## Ni$_4$Al$_3$Si (space group P$\bar{3}$m1)
r²SCAN results
magnetic moment: 0.00 μB per atom

## Mg$_4$Cu$_3$Si$_2$ (space group P312)
r²SCAN results
magnetic moment: 0.00 μB per atom

## ZnIn$_2$SnP$_4$ (space group I$\bar{4}$2m)
HSE06 results
theoretical band gap: 1.52 eV

## Ru$_2$IrPt$_2$Au$_2$ (space group I4/mmm), (001) surface plane
r²SCAN results
adsorption energy of F by r2SCAN: 1.02 eV

## Sr$_2$Mg$_3$Se$_5$ (space group C2/m)
r²SCAN results
electronic permittivity by r2SCAN: 5.48

## Ta$_8$InTe (space group P4$_2$/m)
r2SCAN+rVV10 results
formation energy: -0.03 eV per atom

## ZnTiN$_2$ (space group Cc), (11$\bar{1}$) surface plane
r2SCAN+rVV10 results
surface energy: 1.97 J/m²

## Li$_2$PaBr$_6$ (space group Pnnm)
HSE06 results
theoretical band gap: 3.35 eV

## InHf$_4$S$_8$ (space group P$\bar{3}$m1), (0001) surface plane
r²SCAN results
surface energy: 0.04 J/m²

## α-NaAlO$_2$
DD-RSH-CAM results
theoretical excess of the least direct gap over the band gap by DD-RSH-CAM: 0.00 eV

## CaSiO$_3$ (space group C2/c), O-site N ($\mathrm{N_{O}}$)
the study of a defect (r2SCAN, against HSE06's band edges) results
defect's formation energy in mid-gap, under the growth that favours it: 1.08 eV

## Sr$_3$AlSb$_2$P (space group Cmce), Al-site Zn ($\mathrm{Zn_{Al}}$)
the study of a defect (r2SCAN+rVV10, against HSE06's band edges, with one trapped carrier's self-interaction removed) results
defect's formation energy in mid-gap, under the growth that favours it: 0.60 eV

## In$_2$TeS$_2$ (space group R$\bar{3}$m)
r²SCAN results
volume: 26.1 Å³ per atom

## SrCaLaIn$_5$As$_6$ (space group P3m1), (11$\bar{2}$0) surface plane
r²SCAN results
remark: on (11−20), N next to Ca and La, H to As and Ca
barrier to splitting adsorbed NH3 in r2SCAN: 0.81 eV
transition-state energy for splitting NH3 in r2SCAN: -0.28 eV

## Cu$_2$Ti$_3$O$_7$ (space group P$\bar{1}$)
r2SCAN+U results
theoretical band gap: 1.36 eV

## Zr2Te7 (space group P-31m)
r2SCAN+rVV10 results
exfoliation energy: 19.3 meV/Å²
exfoliation energy without the dispersion term: 4.8 meV/Å²

## CdBeTe2 (space group Pna21), interstitial H
the study of a defect (r2SCAN, against HSE06's band edges) results
defect's formation energy in mid-gap, under the growth that favours it: 1.73 eV

## Pt$_4$Cu$_3$ (space group P6$_3$/mmc), (0001) surface plane
r²SCAN results
surface energy: 1.06 J/m²

## BiInO$_3$ (space group R3c)
PBEsol results
volume: 14.3 Å³ per atom
experimental value: BiInO3 (Pna21): volume = 13.99 Å³/atom (diffraction)

## LiCrHfS$_4$ (space group Imma), (110) surface plane, slab: large
the study of adsorption in HSE06 (starting from r2SCAN's structures) results
adsorption energy of CO by HSE06: -0.69 eV

## Ca$_2$AgSb (space group Fm$\bar{3}$m)
HSE06 with spin-orbit coupling results
excess of the least direct gap over the band gap by HSE06 with spin-orbit coupling: 0.02 eV
narrowing of HSE06's band gap by spin-orbit coupling: -0.07 eV

## Pt$_7$Ge (space group I$\bar{4}$2m)
r²SCAN results
magnetic moment: 0.00 μB per atom

## FER-type zeolite SiO$_2$ (space group Immm)
r²SCAN results
volume: 18.8 Å³ per atom
experimental value: SiO2 (P3221): volume = 12.55 Å³/atom (diffraction)

## Mg$_2$ZnO$_3$ (space group C2/m), ion: H, by: interstitial, directions: 3
r2SCAN (on a learned potential's structures, which DFT didn't relax again where its forces were small, with any size correction from that potential's own relaxations) results
remark: here with no correction for the supercell's size
migration barrier for interstitial H in all three directions: 0.59 eV

## Ba$_3$HgNb$_2$O$_9$ (space group P$\bar{3}$m1)
the study of doping limits (r2SCAN, against HSE06's band edges) results
p-type doping limit above the valence-band top: 1.66 eV

## HfO$_2$ (space group Pca2$_1$), interstitial H atom ($\mathrm{H_{i}}$)
r2SCAN, against HSE06's band edges results
defect's donor level, below the conduction-band bottom: 2.18 eV
defect's deepest level, from the nearer band edge: 2.18 eV
defect's acceptor level, above the valence-band top: 3.90 eV
formation energy of interstitial H⁺ at the valence-band top, from H2 gas: -1.76 eV

## Cu$_9$Sn$_8$Bi$_3$ (space group R$\bar{3}$m)
r2SCAN+rVV10 results
volume: 20.1 Å³ per atom

## Y$_4$CuV$_3$O$_{16}$ (space group C222)
r2SCAN+U results
density: 4.27 g/cm³
energy above competing phases: 127 meV/atom
states at Fermi level: 0.12 per eV per atom

## YTiSi (space group I4/mmm)
r²SCAN results
bulk modulus: 91 GPa

## Mg$_6$Pd$_5$HfBr$_{36}$ (space group C2)
HSE06 results
theoretical band gap: 2.02 eV

## Cu27Pb2Sn24Sb4 (space group R-3m)
r²SCAN results
volume: 19.4 Å³ per atom

## GaAl$_4$N$_5$ (space group R3m)
r2SCAN+rVV10 results
volume: 10.6 Å³ per atom